1. AlTaO4 (P-4m2), at 4 GPa: r2SCAN meta-GGA (remark: doubtful) hole conductivity effective mass (directional harmonic mean) 1.051 m_e
2. C1 Ge1 Pb1 Si1 (Pm): DFT (PBEsol) formation energy 0.57 eV/atom
3. Cu1 O3 Zn2 (Cm): vdW-DF-C09 magnetic moment 0.00 Bohr magnetons per atom
4. InGaAl2P4 (Cm): HSE06@PBE calculated Eg^dir 2.465 eV
5. YSc6InN8 (Cmmm): PET-OMAD-S (machine-learned potential) bulk modulus B 192 GPa
6. Lu1 Sm1 Te2 (R-3m): PET-OMat-S (machine-learned potential) formation energy -1.26 eV/atom
7. S1 Si1 Zr1 (P4/nmm), +1% biaxial strain parallel to (001), zero out-of-plane strain: MACE-MPA-0 (machine-learned potential) (remark: without LO-TO splitting) ω_max(Γ) 317 cm⁻¹ [measured: unstrained S1 Si1 Zr1 (tetragonal PbFCl-type, P4/nmm): highest zone-centre phonon = 347 cm⁻¹ (single crystal, 300 K, Raman spectroscopy)]
8. SrCaZr2O6 (P4/mmm): r2SCAN meta-GGA calculated Eg^dir 4.224 eV
9. Al1 Ga1 Mg1 O4 (Imma): DFT-LDA electron band mass 0.33 m_e
10. beta-MoSi2 (P6_222), uniaxial strain ∥ [1-100]: +1.6%: DFT (PBEsol) a-axis lattice constant 4.629 Å, lattice constant c 6.543 Å, density ρ 6.296 g/cc, average nearest-neighbor distance 2.547 Å, shortest Mo–X distance (X in the first shell) 2.557 Å, maximum first-shell Mo–neighbour separation r_max 2.708 Å [measured: unstrained MoSi2 (β, CrSi2 type, P6222): a = 4.596, c = 6.55 Å, density = 6.32 g/cm³]
11. Bi1 Ca1 K1 (P4/nmm): SevenNet-0 (machine-learned potential) (remark: without LO-TO splitting) ω_max(Γ) 164 cm⁻¹
12. C1 Ge3 (P-6m2): GFN1-xTB (tight binding) stiffness matrix element C44 23.74 GPa
13. Ga1 S1 (R-3m), -1.2% (0001) biaxial strain: SevenNet-0+D3(BJ) (machine-learned potential) total energy per atom referenced to zero strain 2.573 meV atom⁻¹, avg. in-plane stress (+ = tension) -1.639 GPa
14. Hf2 N4 Si1 (I-42d), -1.2% (001) biaxial strain: DFT (PBE) V/N 12.3 Å³ per atom
15. Al1 Ga1 In4 Se3 Te3, nanosheet, under an in-plane biaxial strain of +1.5%: r2SCAN meta-GGA (remark: doubtful) ionization energy 5.64 eV
16. 2H-Si0.5Ge0.5: GFN1-xTB (tight binding) stiffness matrix element C44 29.89 GPa, Poisson's ratio (Voigt–Reuss–Hill average) 0.284, hardness (Vickers, empirical estimate) 5.756 GPa, longitudinal wave velocity of the polycrystalline aggregate 5.918 km s⁻¹, isotropic aggregate VS 3.249 km s⁻¹, ΘD (elastic) 378.3 K
17. As1 Br1 Na1 Y1 (R3m), +2% (0001) biaxial strain: DFT-LDA static dielectric constant κ 15.0
18. rock-salt ZrN (Fm-3m), -2.4% uniaxial strain along [001]: optB86b-vdW (remark: without LO-TO splitting) ω_max(Γ) 559 cm⁻¹
19. C1 N2 Nb4 (I4/mmm): PW91 (remark: doubtful: it includes the strain energy of another functional's geometry) formation energy -0.92 eV/atom
20. O3 Sn1 Zr1 (Pm-3m): LAK G_Hill 77.33 GPa, E_VRH 199.8 GPa, stiffness matrix element C11 300.3 GPa, stiffness matrix element C12 90.27 GPa, stiffness matrix element C44 62.89 GPa
21. B2 RbCl, +1.2% (110) biaxial strain: HSE06@PBE calculated Eg^dir 6.435 eV [measured: unstrained RbCl (rocksalt, Fm-3m): band gap = 8.2 eV (80 K, direct, Γ15(3/2)-Γ1 interband threshold, optical absorption)]
22. Pt1 Se2 (P6_3/mmc): DFT-LDA density of states at the Fermi level 0.478 states/eV per atom, energy relative to the 1T phase 406.6 meV atom⁻¹
23. As1 Ga1 Ni2 (Pmn2_1), uniaxial strain ∥ [010]: +2%: r2SCAN meta-GGA mean density of states in a window of roughly ±0.2 eV centred on EF 0.362 states/eV per atom
24. Ti4SSeTe6, sheet: DFT (PBE) mean density of states in a window of roughly ±0.2 eV centred on EF 0.435 states/eV per atom
25. C1 N3 Ti4 (Pmmm), +1.5% (001) biaxial strain: MACE-MPA-0 (machine-learned potential) total energy per atom referenced to zero strain 7.967 meV atom⁻¹, avg. in-plane stress (+ = tension) 8.597 GPa
26. C3 Mo2 Ti2 (R3m): DFT (PBE) V/N 11.5 Å³ per atom
27. Al1 Au1 Ga1 (F-43m), +4.5% (001) biaxial strain: WC V/N 19.2 Å³ per atom
28. ordered CoS0.5Se0.5 (P4mm), in the unit cell of Fe2SSe: PBE+D3(BJ) mean density of states in a window of roughly ±0.2 eV centred on EF 1.019 states/eV per atom, avg. Fermi velocity vF 2.488 10⁵ m/s, spin polarization near EF 33.96 %, maximum local spin moment 0.271 μB
29. elpasolite Cs2AgBiBr6: DFT (PBEsol) V/N 35.0 Å³ per atom
30. TiHfC2 (P4/mmm): DFT (PBE) density ρ 9.060 g/cc, average nearest-neighbor distance 2.250 Å, a-axis lattice constant 3.193 Å, lattice constant c 4.500 Å, mean distance between the hafnium site and the 6 closest atoms 2.255 Å
31. ordered MgS0.5Te0.5 (P3m1), +1% (11-20) biaxial strain: DFT (PBE) V/N 29.3 Å³ per atom
32. ordered GaSe0.75S0.25 (P3m1), -3.6% (0001) biaxial strain: PBE+D3(BJ) lowest ω_opt(Γ) (< 0 if imaginary) 21.05 cm⁻¹